Calculations on CsBa2Ta3O10 (P4/mmm) with r2SCANh yield a calculated energy band gap of 3.28 eV.

Calculations on TiSn₂O₆ (P4₂/mnm) with r2SCAN+rVV10 yield a calculated energy band gap of 2.24 eV.

With hybrid DFT (HSE06), we obtain for Cd₃ZnS₄ (Pmn2₁) a calculated energy band gap of 2.44 eV.

Calculations on rosiaite-type calcium metaantimonate with hybrid DFT (HSE06) yield a calculated energy band gap of 4.78 eV. Measurements on it find a band gap of 3.6 eV (layered structure).

Calculations on Ag6Pb3ZnFe2S12 (I-4) with DFT (r2SCAN) yield a calculated energy band gap of 0.00 eV.

With DFT (r2SCAN), we obtain for La₂PdCu₃ (Imm2) a calculated energy band gap of 0.00 eV.

With hybrid DFT (HSE06), we obtain for Ca2Hf7O16 (R-3) a calculated energy band gap of 6.00 eV.

Calculations on LaNb₃O₉ (P2₁/m) with hybrid DFT (HSE06) yield a calculated energy band gap of 4.98 eV. Experiment gives LaNb3O9 (perovskite) a band gap of 3.22 eV.

With DFT (r2SCAN), we obtain for La2MgNi9 (R3m) a calculated energy band gap of 0.00 eV.

Calculations on Mg₂InAsN₄ (Pmn2₁) with hybrid DFT (HSE06) yield a calculated energy band gap of 2.98 eV.

With r2SCAN+U, we obtain for CaCuV₂O₇ (P2₁/c) a calculated energy band gap of 2.26 eV.

With DD-RSH-CAM with spin-orbit coupling, we obtain for CaZn₂N₂ (P3̄m1) a calculated energy band gap of 2.10 eV. In experiments on it, the band gap is 1.92 eV (trigonal, isostructural to CaMg2N2, ceramic, 300 K, photoluminescence).